## ordered Sn0.5Ge1.5C (P3m1)
DFT-HSE06 results
cell volume per atom: 16.9 A^3/atom

## SrCaZnBi2 (Cmc21)
BEEF-vdW results
cell volume per atom: 32.9 A^3/atom

## Ca2Li2SeTeF2 (P4mm)
DFT-PBEsol results
cell volume per atom: 18.0 A^3/atom

## B19 MoRh (Pmma), -1.2% uniaxial deformation along [010]
DFT-r2SCAN results
cell volume per atom: 14.4 A^3/atom

## ordered K2Si0.5Ge0.5P2 (I222), +2% uniaxial deformation along [001]
PET-MAD-S 1.6+D3(BJ) (machine-learned potential) results
cell volume per atom: 27.4 A^3/atom

## α-CaF2, -1% uniaxial deformation along [110]
WC results
cell volume per atom: 13.2 A^3/atom
lab value: unstrained CaF2 (Fm-3m): volume 13.59 Å³/atom (diffraction)

## Ir3Zn (P-6m2)
DFT-r2SCAN results
cell volume per atom: 14.0 A^3/atom

## W2MoC2Si (Amm2)
DFT-r2SCAN results
cell volume per atom: 12.2 A^3/atom

## GaGe2Sb (I-42d), pressurized to 6 GPa
DFT-r2SCAN results
cell volume per atom: 23.9 A^3/atom

## NbZn2Mg (P4/mmm)
SevenNet-l3i5 (machine-learned potential) results
cell volume per atom: 16.5 A^3/atom

## BaHgAsH (P4/nmm)
DFT-PBEsol results
cell volume per atom: 21.6 A^3/atom

## BaSrCa2P2O (I4mm), -1% uniaxial deformation along [001]
DFT-HSE06 results
cell volume per atom: 24.5 A^3/atom